Computed values

| Crystal | Space group | Method | Result | expt. |
|---|---|---|---|---|
| zinc-blende InSb | F-43m | HSE06 hybrid DFT | cell volume per atom 35.1 Å^3/atom | volume = 33.98 Å³/atom (diffraction) |
| Ag₆Mo₁₀O₃₃ | P1̄ | r2SCAN0 | theoretical VBM–CBM gap 4.36 eV | - |
| diamond cubic Si | Fd-3m | PBE0 | theoretical VBM–CBM gap 1.78 eV | band gap = 1.1 eV (crystalline) |
| BaPd(IO₃)₄ | P1 | r2SCAN0 | lattice parameter a 5.807 angstrom; b 7.332 angstrom; c-axis lattice parameter 8.089 angstrom; unit cell angle ∠(b, c) 105.29 °; ∠(a, c) 94.38 °; γ 112.51 ° | - |
| RbInS2 | C2/c | HSE06+D3 | theoretical VBM–CBM gap 3.38 eV | - |
| baghdadite (Ca₃ZrSi₂O₉) | - | r2SCAN meta-GGA | high-frequency dielectric constant 3.12 | - |
| baryte (barium sulfate) | - | PBE+D3 | lattice parameter a 8.896 angstrom; b 5.483 angstrom; c-axis lattice parameter 7.185 angstrom | a = 8.879, b = 5.454, c = 7.154 Å (diffraction, on the paper's own axes) |
| calcium carbide | I4/mmm | r2SCAN0 | theoretical VBM–CBM gap 3.60 eV | - |
| Cs₂Ba₃(P₂O₇)₂ | P2₁2₁2₁ | rev-vdW-DF2 | lattice parameter a 9.011 angstrom; b 9.589 angstrom; c-axis lattice parameter 18.771 angstrom | a = 9.017, b = 9.606, c = 18.689 Å (296 K, diffraction, on the paper's own axes) |
| skutterudite cobalt triphosphide | - | HSE06 hybrid DFT | bulk elastic modulus 160 GPa | bulk modulus = 152 GPa (skutterudite) |
| Ca4Al6WO16 | I-43m | r2SCAN0 | lattice parameter a 9.324 angstrom | a = 9.29 Å (diffraction) |
| Sr₂SnS₃F₂ | Pnma | PBE0 | cell volume per atom 21.1 Å^3/atom | volume = 20.79 Å³/atom (diffraction) |